First-principles data

formula  symmetry  system  theory  result  observed
SnSi5C6  P3m1  -1.2% biaxial strain in the (0001) plane  DFT (PBE)  length of lattice vector a 3.139 Å; cell parameter along the c axis 15.72 Å; calculated density 4.101 g/cc; average nearest-neighbor distance 1.903 Å; minimum first-shell coordination distance d_min of C 1.846 Å; maximum first-shell C–neighbour separation r_max 2.050 Å  -
TbCrC4  Pbam, no. 55  -  DFT (PBE)  length of lattice vector a 7.468 Å; lattice parameter b 9.973 Å; cell parameter along the c axis 3.067 Å  -
marcasite FeS2  Pnnm, no. 58  ε_[001] = -1.6%, uniaxial  DFT (LDA)  length of lattice vector a 4.377 Å; lattice parameter b 5.316 Å; cell parameter along the c axis 3.274 Å; calculated density 5.231 g/cc; average nearest-neighbor distance 2.182 Å; minimum first-shell coordination distance d_min of Fe 2.182 Å  FeS2 (Pnnm): a = 4.445, b = 5.425, c = 3.386 Å (diffraction, on the paper's own axes); unstrained FeS2 (marcasite, Pnnm): density 4.8813 g/cm³ (X-ray density)
Cd2Os2O7  Fd-3m  -3% uniaxial strain along [111]  DFT (PBEsol)  length of lattice vector a 10.15 Å; calculated density 9.132 g/cc; average nearest-neighbor distance 1.992 Å; minimum first-shell coordination distance d_min of Cd 2.163 Å; maximum first-shell Cd–neighbour separation r_max 2.208 Å; average lateral strain 0.876 %  unstrained Cd2Os2O7 (pyrochlore, Fd-3m): a = 10.16 Å
FeCo3PtNi3  P-4m2, no. 115  ε_[001] = +1.6%, uniaxial  DFT (PBEsol)  length of lattice vector a 3.552 Å; cell parameter along the c axis 7.086 Å; calculated density 11.21 g/cc; average nearest-neighbor distance 2.478 Å; minimum first-shell coordination distance d_min of Pt 2.512 Å; maximum first-shell Pt–neighbour separation r_max 2.553 Å  -
6H-Ba4Ta2O9  P6_3/m, no. 176  -  DFT (PBEsol)  length of lattice vector a 6.047 Å; cell parameter along the c axis 16.45 Å; calculated density 6.727 g/cc; average nearest-neighbor distance 2.144 Å; minimum first-shell coordination distance d_min of Ba 2.609 Å; maximum first-shell Ba–neighbour separation r_max 3.346 Å  a = 6.189, c = 16.128 Å (diffraction)
YSc3In2N6  Cm  -1.5% uniaxial strain along [100]  DFT (PBE)  length of lattice vector a 14.18 Å; lattice parameter b 3.316 Å; cell parameter along the c axis 6.544 Å; calculated density 5.939 g/cc; average nearest-neighbor distance 2.246 Å; minimum first-shell coordination distance d_min of In 2.266 Å  -
HfTi3Si4  Pmmm  -  DFT (PBEsol)  length of lattice vector a 3.666 Å; lattice parameter b 4.266 Å; cell parameter along the c axis 7.606 Å; calculated density 6.065 g/cc; average nearest-neighbor distance 2.622 Å; minimum first-shell coordination distance d_min of Si 2.593 Å  -